First-principles data

With HSE06@PBE, we obtain for a sheet of AsGe5P5Si (Cm) (2 layers) a computed band gap of 1.32 eV.

Calculations on the point defect Te_I in H3ISr2 (P-3m1) (1 in 4) with DFT (PBE) yield a lattice constant a of 4.256 Å, a lattice constant c of 7.648 Å, a mean distance from the doped site to its 20 nearest neighbours of 3.796 Å and a change in volume per atom of -0.572 %.

With SevenNet-l3i5 (machine-learned potential), we obtain for intermetallic Fe3CoIr3In (Pmmm) an energy of formation of -0.02 eV/atom.

With DFT (PBE), we obtain for HO3Zr2 (Pn-3m) a density of 5.849 g/cm³, a mean distance to the nearest neighbour of 2.201 Å, a lattice constant a of 5.084 Å, a mean distance from H to its 4 nearest neighbours of 2.201 Å and a mean distance from O to its 4 nearest neighbours of 2.201 Å.

Calculations on CGeSiSn(11-20) (P3m1) (7.4 Å film) with PBE+D3(BJ) yield an electron affinity of 4.24 eV.

With PBE+D3, we obtain for the neutral point defect V_Zn (site 1 of 2) in magnesium cadmium zinc oxide Mg3CdZn2O6 (P3m1) (36-atom cell) (remark: doubtful: the moment doesn't fit the electron count, so bands are partly filled on this k-mesh) a net spin moment of the cell of 1.74 μB and a largest spin moment on one atom of 0.208 μB.

Calculations on a sheet of ordered W0.5Mo0.5Se2 with rVV10 yield an ionization energy of 5.31 eV.

Calculations on Ge3NiPd2TaTi2 (Amm2) with r2SCAN meta-GGA (remark: doubtful: it includes the strain energy of another functional's geometry) yield an energy of mixing from Ti2TaPd3Ge3 and Ti2TaNi3Ge3 in the Amm2 structure of 2.783 meV/atom.

With DFT-LDA, we obtain for a neutral In interstitial in InGaPAs (R3m) (28-atom cell) a largest shift of a host atom of 2.434 Å.

In the lab, Sb2Te3 (R-3m) shows a volume of 31.97 Å³/atom (302 K, diffraction). Calculations on Sb2Te3 (Immm) with DFT (PBEsol) yield a volume of 30.6 Å³/atom.

In experiments on CsH (Fm-3m), the volume is 32.40 Å³/atom (diffraction). Calculations on CsCl-type CsH with DFT (PBE) yield a volume of 28.5 Å³/atom.

With DFT (PBE), we obtain for MnP-type GeNi(010) (6.9 Å film) a density of states within about 0.2 eV of the Fermi level of 0.465 states/eV per atom.